{"compound": "zinc-blende ZnS", "space_group": "F-43m", "method": "Stillinger-Weber (force field)", "cell volume per atom [Å3/atom]": 19.7, "expt.": "volume = 20.51 Å³/atom (diffraction)"}
{"compound": "Li3Si", "space_group": "Pm-3m, cubic", "method": "PBE", "cell volume per atom [Å3/atom]": 15.7}
{"compound": "Zn2STe", "space_group": "P3m1, trigonal", "system": "+1% biaxial strain in the (0001) plane", "method": "PET-OMat-S (machine-learned potential)", "cell volume per atom [Å3/atom]": 25.2}
{"compound": "InAlO3", "space_group": "R3m", "system": "+2.4% biaxial strain in the (0001) plane", "method": "PBE", "cell volume per atom [Å3/atom]": 11.6}
{"compound": "Ga4P3As", "space_group": "R3m, rhombohedral", "method": "LDA", "cell volume per atom [Å3/atom]": 20.2}
{"compound": "GaBAs2", "space_group": "P-4m2, tetragonal", "system": "+1.2% biaxial strain in the (001) plane", "method": "PBE", "cell volume per atom [Å3/atom]": 18.9}
{"compound": "Pd", "system": "at 5 GPa", "method": "LDA", "cell volume per atom [Å3/atom]": 13.9, "expt.": "Pd (Fm-3m) at ambient pressure: volume = 14.71 Å³/atom (diffraction)"}
{"compound": "LaRhSi3", "space_group": "I4mm, tetragonal", "method": "PBEsol", "cell volume per atom [Å3/atom]": 17.6}
{"compound": "zinc blende ZnO", "system": "at 8 GPa", "method": "PBEsol", "cell volume per atom [Å3/atom]": 11.3, "expt.": "ZnO (P63mc) at ambient pressure: volume = 11.90 Å³/atom (298 K, diffraction)"}
{"compound": "Ti2Ga", "space_group": "P6_3/mmc, hexagonal", "system": "-1.5% biaxial strain in the (0001) plane", "method": "LDA", "cell volume per atom [Å3/atom]": 14.7, "expt.": "unstrained Ti2Ga (P63/mmc): volume = 16.15 Å³/atom (diffraction)"}
{"compound": "B2 CsBr", "method": "PBEsol", "cell volume per atom [Å3/atom]": 38.3}
{"compound": "L12 LuAl3", "method": "PBE", "cell volume per atom [Å3/atom]": 18.3}